Computed values

We ran revTPSS on tetragonal AgBa2SbO6 (space group I4/m) (uniaxially strained by -1.2% along [001]) and found that its computed direct band gap is 1.112 eV.

We ran GGA-PBEsol on MgYPd (space group P63/mmc) and found that its ΔHf is -0.59 eV atom⁻¹.

We ran r2SCAN meta-GGA on triclinic GaY3Se4S2 (space group P1) (+2.4% (001) biaxial strain) and found that its mean atomic volume is 25.7 Å³/atom.

We ran DFT-LDA on tetragonal Y4O3 (space group I4/mmm) and found that its DOS within ~0.2 eV of EF is 0.615 states/eV per atom.

When orthorhombic Al3InAs4 (space group Fmm2) is calculated with vdW-DF3-opt2, the computed band gap Eg is 1.28 eV.

When orthorhombic Cu2NaKS2 (space group Pnnm) is calculated with GGA-PBEsol (remark: doubtful: it relaxed to a cell whose proportions differ from the given one's by over 8%), the mean atomic volume is 19.4 Å³/atom.

We ran MACE-MPA-0 (machine-learned potential) on orthorhombic In6Rh4Nb3Sc3 (space group Amm2) and found that its bulk modulus is 110 GPa.

When beta-trilithium tantalate (uniaxially strained by -3% along [100]) is calculated with HSE12, the computed direct band gap is 6.782 eV. When unstrained Li3TaO4 (C2/c) is measured, the smallest direct gap is 4.85 eV (diffuse reflectance).

We ran HSE06 hybrid DFT on orthorhombic CaCrO4 (calcium chromate(VI)) (space group Imma) and found that its computed band gap Eg is 3.90 eV.

We ran r2SCAN meta-GGA on Sr4Ni3PdIn4 (space group Pm) and found that its mean atomic volume is 23.7 Å³/atom.

When orthorhombic Al3InNAs3 (space group Pmm2) is calculated with r2SCAN meta-GGA, the ΔHf is -0.52 eV atom⁻¹.

We ran GGA-PBEsol on rhombohedral Mn6Si3Ge (space group R3m) (under an applied pressure of 6 GPa) and found that its a-axis lattice constant is 4.868 Å, its unit-cell parameter c is 17.67 Å, its density ρ is 6.682 g cm⁻³, its mean NN distance is 2.399 Å, its smallest first-neighbour distance of silicon is 2.383 Å and its longest Si bond length in the first coordination shell is 2.456 Å.

When NaCuIn2Se4 (space group I-42m) is calculated with r2SCAN meta-GGA, the ΔHf is -0.75 eV atom⁻¹.

When hexagonal Ni5Mo (space group P-62m) (under an applied pressure of 5 GPa) is calculated with r2SCAN meta-GGA, the relative volume variation is -1.943 %.

When orthorhombic Al6Mn (space group Cmcm) (uniaxially strained by -1.5% along [001]) is calculated with HSE06 hybrid DFT, the computed band gap Eg is 0.00 eV. Experimentally, unstrained Al6Mn (Cmcm) has a band gap of 0 eV (metallic, no gap).

We ran PET-MAD-S 1.6 (machine-learned potential) on rhombohedral AgRh3La2 (space group R-3m) and found that its mean atomic volume is 19.5 Å³/atom.

We ran GGA-PBEsol on tetragonal SnGaKS4 (space group I-4) and found that its bulk modulus is 19 GPa.

We ran HSE06 hybrid DFT on cubic Si (elemental silicon) (space group Ia-3) (uniaxially strained by -3% along [110]) and found that its mean atomic volume is 17.8 Å³/atom. In experiments on unstrained Si (Ia-3), the volume is 18.26 Å³/atom (diffraction).

When Ca2CrO3I (space group P4/nmm) is calculated with rVV10, the Young's modulus E in the Hill approximation is 81.16 GPa, the C11 is 164.4 GPa, the C12 is 51.79 GPa, the C13 is 22.56 GPa, the C33 is 54.69 GPa and the C44 is 17.96 GPa.

When monoclinic Sc5SiSe4S (space group C2/m) (-1% (001) biaxial strain) is calculated with DFT-LDA, the DOS within ~0.4 eV of EF is 0.249 states/eV per atom.

We ran DFT-LDA on Heusler FeCo2Si (+1.8% shear deformation between [001] and [110]) and found that its Fermi velocity averaged over the Fermi surface is 1.920 10⁵ m/s, its spin polarisation near the Fermi level is -71.87 % and its largest on-site spin moment is 2.683 μB. Experimentally, unstrained FeCo2Si (L2_1 full Heusler, Fm-3m) has an ordered moment of 2.6 μB (for Fe, 300 K, XMCD at L2).

When BaRu2SiP (space group I4mm) is calculated with r²SCAN+SOC, the computed band gap Eg is 0.00 eV.

We ran GLLB-SC on orthorhombic HfCaN2 (space group Pmmn) (remark: doubtful) and found that its electron effective mass m* is 0.42 mₑ.

When rhombohedral NiGeO3 (space group R32) is calculated with r²SCAN+rVV10, the ΔHf is -1.60 eV atom⁻¹.

When rhombohedral FeNaAs2O6 (space group R3) is calculated with GGA-PBEsol (remark: not the ground state), the net magnetic moment μ is 0.50 μB/atom.

We ran LAK on tetragonal Al3Ni2Mn (space group P4/mmm) (remark: doubtful: it includes the strain energy of another functional's geometry) and found that its ΔHf is -0.49 eV atom⁻¹.

When TiMoFe2As4 (space group Pm) is calculated with HSE06 hybrid DFT, the mean atomic volume is 16.1 Å³/atom.

We ran optB86b-vdW on triclinic NbMn2CoO6 (space group P1) and found that its largest on-site spin moment is 3.831 μB.

We ran r2SCAN meta-GGA on monoclinic Mo8W2Nb (space group C2/m) (-2.4% (010) biaxial strain) and found that its a-axis lattice constant is 9.770 Å, its lattice parameter b is 3.219 Å, its unit-cell parameter c is 11.15 Å, its density ρ is 12.06 g cm⁻³, its mean NN distance is 2.700 Å and its smallest first-neighbour distance of niobium is 2.727 Å.

When zinc blende beryllium monosulfide (space group F-43m) (-2% (001) biaxial strain) is calculated with SevenNet-l3i5 (machine-learned potential), the mean atomic volume is 14.2 Å³/atom.

When hexagonal MgCN2 (magnesium carbodiimide) (space group P63/mmc) is calculated with r2SCAN meta-GGA, the computed direct band gap is 4.541 eV.

We ran rigid-ion Morse (force field) on rhombohedral CuAlO2 (copper aluminum dioxide) (space group R3m) and found that its mean atomic volume is 9.3 Å³/atom. When CuAlO2 (R-3m) is measured, the volume is 10.04 Å³/atom (diffraction).